Computed values

Within r2SCAN+D4, HgI in P63mc (at 0.5 GPa) is found to have a mean atomic volume of 38 Å³/atom. In experiments on HgI (I4/mmm) at ambient pressure, the volume is 34.92 Å³/atom (150 K, diffraction).
Within r²SCAN, Tl6WO12 in R-3 is found to have a hole effective mass (harmonic mean over directions) of 3.041 m₀.
Co4Ge6Hf in I-42m (+1% uniaxial strain along [110], other dimensions held) was studied in vdW-DF2, where its density of states within about 0.4 eV of the Fermi energy equals 0.530 states/eV per atom.
Within LC-ωPBE, AsBr2ClSr3 in P4/mmm (-0.5% biaxial strain in the (001) plane) is found to have a computed E_gap of 7.1 eV.
CoMnP in P-62m was studied in GGA-PBEsol, where its magnetic moment equals 1.0 μ_B/atom. When CoMnP (Pnma) is measured, the saturation moment per atom is 1 μB (approximate).
C12H10Cl2HgN2O4 in P-1 (at 0.5 GPa) was studied in rVV10 (remark: doubtful), where its hole effective mass (harmonic mean over directions) equals 2.050 m₀.
GaPt2Sc3 in Immm was studied in vdW-DF, where its density of states within about 0.2 eV of the Fermi energy equals 0.551 states/eV per atom.
HfMnSb in P4/nmm was studied in GGA-PBEsol, where its mean atomic volume equals 18 Å³/atom.
UCu2P2O10 in C2/m was studied in r²SCAN, where its mean atomic volume equals 13 Å³/atom.
La2SiZn in P4/mmm was studied in GGA-PBEsol, where its lowest zone-centre optic mode frequency (negative when imaginary) equals -98.19 1/cm.
Within RPA@r2SCAN, Li3SbO4 in C2/m (remark: doubtful: it includes the strain energy of another functional's geometry) is found to have an E_form of -2.0 eV/atom.
CsCrAs2S7 in C2 was studied in GGA-PBEsol (remark: not the ground state), where its magnetic moment equals 0.3 μ_B/atom.
Ge10PbSn5 in P3m1 was studied in r²SCAN, where its mean atomic volume equals 28 Å³/atom.
Within PET-MAD-S 1.6 (machine-learned potential), C4MoTi3 in R-3m is found to have an elastic stiffness coefficient c44 of 184.3 GPa, a VRH Poisson's ratio of 0.232, a polycrystalline longitudinal sound velocity of 8.980 km s⁻¹, a speed of sound (shear waves, polycrystal) of 5.307 km s⁻¹ and a Debye temperature from elastic constants of 806.4 K.
Within PET-OMat-S (machine-learned potential), Fe2O3Pr2Se2 in I4/mmm (-3% biaxial strain in the (001) plane) is found to have a ΔE vs. the undeformed cell of 20.65 meV per atom and a mean in-plane normal stress in the tension-positive convention of -6.339 GPa.
BaGe2PdSi in I4mm was studied in WC, where its computed E_gap equals 0.0 eV.